First-principles data

DFT-PBE predicts that YCo2B2 in P-1 (no spin) has a shear modulus of 77 GPa and a Young's modulus of 201 GPa.
r2SCAN+rVV10 gives Cs4 Fe1 O3 in P-1 an enthalpy of formation of -1.44 eV/atom.
DFT-PBE gives TiB4F3 in P4/mmm a total magnetic moment per atom of 0.17 μ_B/atom.
DFT-r2SCAN predicts that Ga3 Lu1 Zr2 in Cmcm has an enthalpy of formation of -0.70 eV/atom.
DFT-r2SCAN gives Re1 Si1 Y1 in P-62m a maximum local moment m_max of 0.44 μ_B, a μ0M of 0.14 T, an unsigned degree of spin polarisation at EF of 51 % and a magnetic energy difference ΔE = E_other − EFM (lowest-energy other order) of 3.4 meV per magnetic atom.
DFT-r2SCAN gives AcIn3 in Pm-3m a cell volume per atom of 29.5 A^3/atom.
DFT-r2SCAN gives Pd1 Sc2 Si2 in P4/mbm an enthalpy of formation of -0.95 eV/atom.
DFT-r2SCAN gives CsNaH2 in P4/nmm a shear modulus of 6.8 GPa and a Young's modulus of 18 GPa.
r2SCAN+U gives H1 K1 Mn1 O10 P3 in P-1 an enthalpy of formation of -2.31 eV/atom.
r2SCAN+U+rVV10 predicts that Co3TeO6 in R3 has a cell volume per atom of 10.7 A^3/atom. In experiments on Co3TeO6 (C2/c), the volume is 11.28 Å³/atom (292 K, diffraction).
DFT-r2SCAN predicts that SmScP2 in R-3m has a shear modulus of 62.3 GPa and a Young's modulus of 153 GPa.
r2SCAN+U gives Fe4 O11 Sr4 in Cmmm (element: F) a mean binding energy of fluorine in the interstices of 2.80 eV/atom, a volume expansion upon F insertion of 0.7 %, an energy of the F-filled structure relative to competing phases of 23 meV per atom, an unsigned volume change on fluorine uptake, per atom taken up of 1.6 Å3 and an average binding energy per inserted F atom of 2.80 eV.